compound & symmetry & system & method & remark & result & observed \\
\hline
germanium(IV) oxide (GeO2) & P6_422 & - & DFT-PBEsol & - & calculated bandgap 3.0 eV & GeO2 (amorphous): optical gap = 5.6 eV (absorption edge, fused glass) \\
Cs4TlIn3I8 & P-3m1 & - & PET-OMAD-S (machine-learned potential) & - & G_VRH 4.27 GPa; aggregate Young's modulus Y (VRH) 11.49 GPa; single-crystal elastic constant C11 14.54 GPa; single-crystal elastic constant C12 10.55 GPa; single-crystal elastic constant C13 11.08 GPa; single-crystal elastic constant C33 19.71 GPa & - \\
Hf2Au & - & (110) surface slab, ~9 Å thick, outermost Au replaced by Cd & DFT-r2SCAN & - & density of states within about 0.2 eV of the Fermi energy 0.967 states/eV per atom & - \\
Mg2ZnIn & Imm2 & - & DFT-r2SCAN & - & density of states within about 0.4 eV of the Fermi energy 0.331 states/eV per atom; ΔH_mix relative to MgIn (P-6m2) and MgZn (P-6m2) 8.307 meV per atom & - \\
InGaPAs & R3m & point defect V_P⁰, 28-site supercell, all Δμ = 0 relative to the elemental phases & PET-OMAD-S (machine-learned potential) & - & E_f 2.0 eV & - \\
BiSbSeTe2 & Pm & - & HSE06@PBE & - & calculated Eg (direct) 0.463 eV & - \\
C15 CaRh2 & - & point defect Pd_Rh, 1 out of 16 & DFT-PBE & - & substitution energy -0.4 eV & - \\
(100) ordered Sn0.5Si0.5O2 surface & P-42_1m & film thickness 4.5 Å & DFT-r2SCAN & - & calculated Eg (direct) 3.368 eV & - \\
c-boron nitride & - & - & DFT-PBE & - & atomic volume 6 Å³/atom & volume = 5.91 Å³/atom (diffraction) \\
ordered GaSe0.5S0.5 & P3m1 & two-dimensional structure, 4 ML & PBE+D3(BJ) & - & CBM depth below vacuum 3.9 eV & - \\
(010) Mg2ZnO3 surface & C2/m & film thickness 4.5 Å & SevenNet-l3i5 (machine-learned potential) & - & surface formation energy 1.8 J m-2 & - \\
WSeTe & P6_3mc & two-dimensional structure, 1L & r²SCAN+D3(BJ) & - & hole effective mass (harmonic mean over directions) 0.499 m0 & - \\
ordered PtGe0.5Si0.5 & - & (100) surface slab, thickness ≈ 8 Å, indexed as {110} in the underlying tetragonal cell, Ta substituted for the outermost Ge & RPBE & - & calculated bandgap 0.0 eV & - \\
Ag2Ti2SiGe & Pmn21 & neutral Ti vacancy (7-fold site), 24-atom cell, from the pure elements & DFT-r2SCAN & - & E_f 1.7 eV & - \\
Ge3Si11 & Cm & point defect V_Ge⁰ (site 1 of 3), Ge-rich environment, 56 atoms per supercell & DFT-PBE & doubtful: it includes the strain energy of another functional's geometry & E_f 2.9 eV & - \\
ordered CdTe0.5S0.5 & P-4m2 & - & MACE-MPA-0+D3(BJ) (machine-learned potential) & - & ΔH_mix relative to CdS (F-43m) and CdTe (F-43m) 30.57 meV per atom & - \\